Simulation summary

rhombohedral zinc bromide (R-3m) / hybrid DFT (HSE06) / computed band gap 4.4 eV
trigonal CBTS (P3_121) / hybrid DFT (HSE06) / computed band gap 1.6 eV [experiment: band gap = 1.96 eV (powder)]
triclinic CuC4N3 (P1) / DD-r2SCANH with spin-orbit coupling / computed band gap 4.6 eV
LaBiO2Se (Cmcm) / hybrid DFT (HSE06) / computed band gap 2.7 eV
rhombohedral Zn2TeI2 (R-3m) / HSE06+D3 / computed band gap 0.4 eV
hexagonal GaRhO3 (P6_3/mmc) / DFT (r2SCAN) / computed band gap 1.9 eV
tetragonal CuZn2GaS4 (I-4) / DD-r2SCANH with spin-orbit coupling / computed band gap 2.8 eV
orthorhombic perovskite strontium zirconate (Pnma), start: HSE06 / GW (G₀W₀@HSE06) / computed band gap 6.3 eV
CrB-type scandium monosilicide (Cmcm) / r2SCAN+rVV10 / computed band gap 0.0 eV [experiment: band gap = 0 eV (metallic, no gap)]
K4Au2O (I4/mmm) / r2SCAN+rVV10 / computed band gap 0.8 eV
rhombohedral InAsTe2 (R-3m) / hybrid DFT (HSE06) / computed band gap 0.0 eV
rhombohedral Cs2YAcS4 (R-3m) / hybrid DFT (HSE06) / computed band gap 3.3 eV
trigonal Na2TlGe3Cl9 (P3c1) / DD-r2SCANH with spin-orbit coupling / computed band gap 4.6 eV
tetragonal bismuth cobaltite / DFT (r2SCAN) / computed band gap 1.6 eV [experiment: band gap = 1.7 eV (tetragonal perovskite, powder, soft X-ray emission and absorption)]
trigonal K3Nb3O6(BO3)2 (P31m) / hybrid DFT (HSE06) / computed band gap 3.8 eV
monoclinic Hg3GeF6 (C2/m) / hybrid DFT (HSE06) / computed band gap 2.6 eV